Computed values

According to HSE06@PBE, the (001) face of HfSnO₄ (P2₁/m) (13.6-Å-thick slab) has a theoretical minimum direct band gap of 3.851 eV.
At the DFT-PBEsol level, the (010) face of CsI₃ (Pnma) (17.0-Å-thick slab) shows a theoretical minimum direct band gap of 1.841 eV. As measured, bulk CsI3 (Pnma) has a band gap of 1.79 eV (single crystal).
At the hybrid DFT (HSE06) level, Ga₂NP (Pmn2₁) shows a theoretical minimum direct band gap of 0.332 eV.
According to HSE06@PBE, an isolated sheet of HfS₃ (P2₁/m) (1L) has a theoretical minimum direct band gap of 2.079 eV. Measurements on HfS3 (monoclinic ZrSe3-type, P21/m) find a smallest direct gap of 2.3 eV (nanostructure, UV-vis-NIR absorption).